Simulation summary

When YGa₃ [Pm3̄m] (on the lattice of YAl3) is calculated with DFT-LDA, the polycrystalline Poisson's ratio ν (Hill average) is 0.262, the polycrystalline longitudinal sound velocity is 4.503 km s⁻¹, the transverse sound velocity v_t of the polycrystalline aggregate is 2.556 km s⁻¹ and the Debye temperature derived from elastic moduli is 321.6 K. We ran GGA-PBE on GaSb and found that its polycrystalline Poisson's ratio ν (Hill average) is 0.228, its empirical-model Hv is 4.390 GPa, its polycrystalline longitudinal sound velocity is 3.971 km s⁻¹, its transverse sound velocity v_t of the polycrystalline aggregate is 2.356 km s⁻¹ and its Debye temperature derived from elastic moduli is 249.0 K. Experiment gives it a Poisson's ratio of 0.3 (sphalerite), a Knoop hardness of 4.41 GPa, a longitudinal speed of sound of 4.26 km/s (298 K), a transverse speed of sound of 2.52 km/s and a Debye temperature of 266 K. We ran GGA-PBEsol on ordered CdTe₀.₂₅Se₀.₇₅ [P4̄3m] and found that its polycrystalline Poisson's ratio ν (Hill average) is 0.364, its polycrystalline longitudinal sound velocity is 3.472 km s⁻¹, its transverse sound velocity v_t of the polycrystalline aggregate is 1.606 km s⁻¹ and its Debye temperature derived from elastic moduli is 174.0 K. When B3 MgS is calculated with GGA-PBE, the polycrystalline Poisson's ratio ν (Hill average) is 0.341, the polycrystalline longitudinal sound velocity is 6.359 km s⁻¹, the transverse sound velocity v_t of the polycrystalline aggregate is 3.126 km s⁻¹ and the Debye temperature derived from elastic moduli is 366.9 K. We ran GGA-PBEsol on rock-salt YSb [Fm-3m] and found that its polycrystalline Poisson's ratio ν (Hill average) is 0.264, its polycrystalline longitudinal sound velocity is 4.325 km s⁻¹, its transverse sound velocity v_t of the polycrystalline aggregate is 2.450 km s⁻¹, its Debye temperature derived from elastic moduli is 265.1 K and its Fermi velocity averaged over the Fermi surface is 7.474 10⁵ m/s. When RbNbO3 [Pm-3m] is calculated with r2SCAN+rVV10, the polycrystalline Poisson's ratio ν (Hill average) is 0.228, the polycrystalline longitudinal sound velocity is 8.027 km s⁻¹, the transverse sound velocity v_t of the polycrystalline aggregate is 4.767 km s⁻¹ and the Debye temperature derived from elastic moduli is 666.6 K. When Nowotny–Juza LiZnAs is calculated with GGA-PBE, the polycrystalline Poisson's ratio ν (Hill average) is 0.205, the polycrystalline longitudinal sound velocity is 4.862 km s⁻¹, the transverse sound velocity v_t of the polycrystalline aggregate is 2.962 km s⁻¹ and the Debye temperature derived from elastic moduli is 373.2 K. When rock-salt ZnO [Fm3̄m] is calculated with LAK, the polycrystalline Poisson's ratio ν (Hill average) is 0.325, the polycrystalline longitudinal sound velocity is 6.591 km s⁻¹, the transverse sound velocity v_t of the polycrystalline aggregate is 3.358 km s⁻¹ and the Debye temperature derived from elastic moduli is 518.0 K. Experiment gives ZnO (P63mc) a longitudinal speed of sound of 6.4 km/s (300 K). Experiment gives ZnO (ZnO structure, P63mc) a transverse speed of sound of 2.8 km/s (polycrystal). Experiment gives ZnO (wurtzite, P63mc) a Poisson's ratio of 0.353 (single crystal, average computed from measured stiffnesses) and a Debye temperature of 416 K (extrapolated to 0 K).